First-principles data

Compound, Symmetry, lab value, Functional, Remark, Result
tetragonal In2Ni9Ti, "P4/mmm, #123", -, DFT (r2SCAN), -, unscreened free-electron (Drude) plasma energy 2.99 eV; minimum unscreened plasma energy over polarizations 2.63 eV; lowest plasmon energy 13.03 eV; Q_LSP (−ε′/ε″) at 633 nm 0.54; solar energy absorption of an opaque layer 34 %; VLT (10 nm film) 20 %
Zr2TiGa, P4/mmm, -, DFT (r2SCAN), -, Zr 4d partial density of states at the Fermi level per eV per Zr atom 0.52; Ti 3d partial density of states at the Fermi level per eV per Ti atom 0.29; Ga 4s partial density of states at the Fermi level per eV per Ga atom 0.009; Ga 4p partial density of states at the Fermi level per eV per Ga atom 0.24
hexagonal Fe3Th7, "P63mc, #186", -, DFT (r2SCAN), -, net magnetization 0.00 μ_B/atom
hexagonal InAuSc, "P63/mmc, #194", -, DFT (r2SCAN), -, Sc–Au nearest-neighbor distance 2.78 Å; shortest In–In distance 3.02 Å
triclinic Sr(OH)Cl·4H2O, "P-1, #2", -, r²SCAN+rVV10, -, CBM effective mass 0.52 mₑ
tetragonal TcLaSi, "P4/nmm, #129", -, DFT (r2SCAN), -, per-atom electron population of the occupied Si(3p) states 2.8; occupied Si 3p band centre relative to E_F -3.03 eV
orthorhombic Sm4O4Se3, "Amm2, #38", "optical gap 1.9 eV (roughly, at an unstated temperature, by diffuse reflectance)", hybrid DFT (HSE06), 4f levels left out, calculated minimum direct energy gap 2.16 eV
LiBaGdS3, C2/m, -, DFT (r2SCAN), -, convex hull distance ΔE_hull 16 meV per atom; cohesive energy 4.96 eV/atom; density 4.46 g/cm^3